Calculated properties

crystal, symmetry, system, observed, method, remark, result
Zr15TiCo8, Imm2, -, -, r2SCAN, -, unit-cell edge length a 8.853 Å; b-axis length 11.06 Å; cell length c 8.891 Å
triclinic AsCs3Fe3Li3S5, P1, middle pair, -, r2SCAN, -, unit-cell edge length a 8.146 Å; b-axis length 9.667 Å; cell length c 9.736 Å; shortest As–As distance 4.365 Å
orthorhombic GaNb4Se2Te6, Imm2, -, -, r2SCAN, -, unit-cell edge length a 7.834 Å; b-axis length 7.976 Å; cell length c 11.04 Å
Ta3W5, Im-3m, "V substituting for Ta, 1 in 12", -, r2SCAN, -, unit-cell edge length a 6.402 Å; average distance from the impurity site to the 8 nearest atoms 2.740 Å; ΔV/V (per-atom volumes) -0.794 %
Ti2IrCo2PtAl2, P-4m2, "Fe substituting for Co (site 2 of 2), 12.5% Fe", -, r2SCAN, -, unit-cell edge length a 4.262 Å; cell length c 6.023 Å; average distance from the impurity site to the 8 nearest atoms 2.613 Å; ΔV/V (per-atom volumes) -0.227 %
cotunnite HfO2, Pnma, "Gd substitutional on Hf, 25% Gd", -, PBEsol, -, unit-cell edge length a 5.689 Å; b-axis length 3.370 Å; cell length c 6.563 Å; average distance from the impurity site to the 9 nearest atoms 2.390 Å; ΔV/V (per-atom volumes) 7.001 %
Y5NiPb3, P63/mcm, "Au substituting for Ni, 1 in 4", -, r2SCAN, -, unit-cell edge length a 9.145 Å; cell length c 6.756 Å; average distance from the impurity site to the 6 nearest atoms 2.914 Å; ΔV/V (per-atom volumes) 0.861 %
pseudobrookite-type Al2O5Ti, -, "Se substitutional on Al, 1 in 12", -, r2SCAN, -, unit-cell edge length a 3.641 Å; b-axis length 9.402 Å; cell length c 9.694 Å; average distance from the impurity site to the 6 nearest atoms 2.053 Å; ΔV/V (per-atom volumes) 2.196 %
triclinic Ge6SiSn5, P1, "Ga substitutional on Sn (next to 3 Ge and 1 Sn), 1 in 10", -, r2SCAN, -, unit-cell edge length a 4.216 Å; b-axis length 7.362 Å; cell length c 11.28 Å; average distance from the impurity site to the 4 nearest atoms 2.502 Å; ΔV/V (per-atom volumes) -2.146 %
tetragonal BaSSe2, P-421m, -, -, r2SCAN, -, unit-cell edge length a 7.198 Å; cell length c 4.347 Å
InGa2AsSb2, Pm, "Si substituting for As (next to 4 Ga), 1 in 4", -, r2SCAN, -, unit-cell edge length a 7.525 Å; b-axis length 4.269 Å; cell length c 10.66 Å; average distance from the impurity site to the 4 nearest atoms 2.436 Å; ΔV/V (per-atom volumes) -0.794 %
CoI3, C2/m, "Te substituting for I (site 1 of 2), 1 in 24", -, r2SCAN+rVV10, -, unit-cell edge length a 6.636 Å; b-axis length 11.49 Å; cell length c 6.776 Å; average distance from the impurity site to the 2 nearest atoms 2.492 Å; ΔV/V (per-atom volumes) -0.279 %
orthorhombic TiCoNi2Al2 intermetallic, Cmmm, -, -, r2SCAN, -, unit-cell edge length a 4.077 Å; b-axis length 12.41 Å; cell length c 2.875 Å; calculated density 6.349 g cm⁻³; average nearest-neighbor distance 2.494 Å; shortest nearest-neighbor distance 2.494 Å
cubic MgTiIrGa intermetallic, F-43m, -, -, r2SCAN, -, unit-cell edge length a 6.202 Å
AlC3Ta4 MAX phase, -, -, "a = 3.108, c = 24.057 Å (polycrystal, XRD)", r2SCAN, -, unit-cell edge length a 3.125 Å; cell length c 24.18 Å
InSeO3F, P21/m, "H substituting for O (2-fold site), 1 in 12", -, HSE06, -, unit-cell edge length a 4.259 Å; b-axis length 6.903 Å; cell length c 6.325 Å; mean dopant–nearest-neighbour distance 1.728 Å; ΔV/V (per-atom volumes) 2.156 %
orthorhombic lanthanum osmium boride (LaOs2B2), Fddd, "C substitutional on B, 1 in 12", -, r2SCAN, -, unit-cell edge length a 6.546 Å; b-axis length 9.177 Å; cell length c 10.19 Å; average distance from the impurity site to the 4 nearest atoms 2.069 Å; ΔV/V (per-atom volumes) -0.526 %
MnHgC4N4S4, I-4, "As substituting for S, 1 in 8", -, r2SCAN, -, unit-cell edge length a 11.36 Å; cell length c 4.549 Å; mean dopant–nearest-neighbour distance 1.882 Å; ΔV/V (per-atom volumes) 2.997 %
triclinic indium zirconium telluride (In4ZrTe4), P-1, -, -, r2SCAN, -, unit-cell edge length a 4.303 Å; b-axis length 7.567 Å; cell length c 9.766 Å; calculated density 5.991 g cm⁻³; average nearest-neighbor distance 3.016 Å; In–neighbour distance averaged over the 4 closest atoms 3.263 Å
MgLaCu, P-62m, -, "a = 7.732, c = 4.179 Å", r2SCAN, "doubtful: the k-mesh, or the interpolation on it, may be too coarse", unit-cell edge length a 7.837 Å; cell length c 4.037 Å
tetragonal Hf2Au2In intermetallic, P42/mnm, -, -, r2SCAN, -, unit-cell edge length a 7.547 Å; cell length c 6.981 Å; calculated density 14.46 g cm⁻³; average nearest-neighbor distance 2.810 Å; shortest nearest-neighbor distance 2.760 Å
HfTiBi, Pnma, -, -, r2SCAN, -, unit-cell edge length a 7.287 Å; b-axis length 3.854 Å; cell length c 9.133 Å
MgZr3N, Cmcm, -, -, r2SCAN, -, unit-cell edge length a 3.322 Å; b-axis length 12.18 Å; cell length c 9.233 Å
alpha-O3SiSr, -, "Br substitutional on O (site 4 of 5), 1 in 18", -, HSE06, -, unit-cell edge length a 12.85 Å; b-axis length 7.304 Å; cell length c 11.40 Å; mean dopant–nearest-neighbour distance 2.678 Å; ΔV/V (per-atom volumes) 8.166 %
monoclinic Mg2ScZn9 intermetallic, C2/m, -, -, r2SCAN, -, unit-cell edge length a 8.903 Å; b-axis length 5.140 Å; cell length c 8.789 Å
tetragonal beryllium copper gallium selenide (Be2CuGaSe4), I-42m, -, -, r2SCAN, -, unit-cell edge length a 5.377 Å; cell length c 10.77 Å
rhombohedral BKS2, R-3c, "Rb substitutional on K, 1 in 6", -, HSE06, -, unit-cell edge length a 15.75 Å; cell length c 8.731 Å; average distance from the impurity site to the 9 nearest atoms 3.489 Å; ΔV/V (per-atom volumes) 1.771 %
zircon-type LuO4V, -, "Ge substitutional on vanadium, 1 in 6", -, r2SCAN, -, unit-cell edge length a 7.012 Å; cell length c 6.240 Å; average distance from the impurity site to the 4 nearest atoms 1.746 Å; ΔV/V (per-atom volumes) 0.288 %
tetragonal Ag2GeMgS4, I-4, "P substitutional on S, 1 in 16", -, HSE06, -, unit-cell edge length a 5.772 Å; cell length c 10.86 Å; average distance from the impurity site to the 4 nearest atoms 2.429 Å; ΔV/V (per-atom volumes) 0.092 %
monoclinic MnPt5 intermetallic, C2/m, -, -, r2SCAN, not the ground state, unit-cell edge length a 4.796 Å; b-axis length 8.402 Å; cell length c 4.789 Å; calculated density 18.82 g cm⁻³; average nearest-neighbor distance 2.762 Å; cell angle beta (conventional cell) 109.6 °
monoclinic Mg3S2Se, Cc, -, -, HSE06, -, unit-cell edge length a 7.051 Å; b-axis length 12.22 Å; cell length c 7.046 Å; calculated density 2.506 g cm⁻³; average nearest-neighbor distance 2.471 Å; cell angle beta (conventional cell) 109.4 °
tetragonal strontium gold indium silicide (Sr2Au4InSi3), P-4m2, "Pt substitutional on Au (site 1 of 3), 12.5% Pt", -, r2SCAN, -, unit-cell edge length a 4.404 Å; cell length c 10.76 Å; average distance from the impurity site to the 4 nearest atoms 2.461 Å; ΔV/V (per-atom volumes) -0.804 %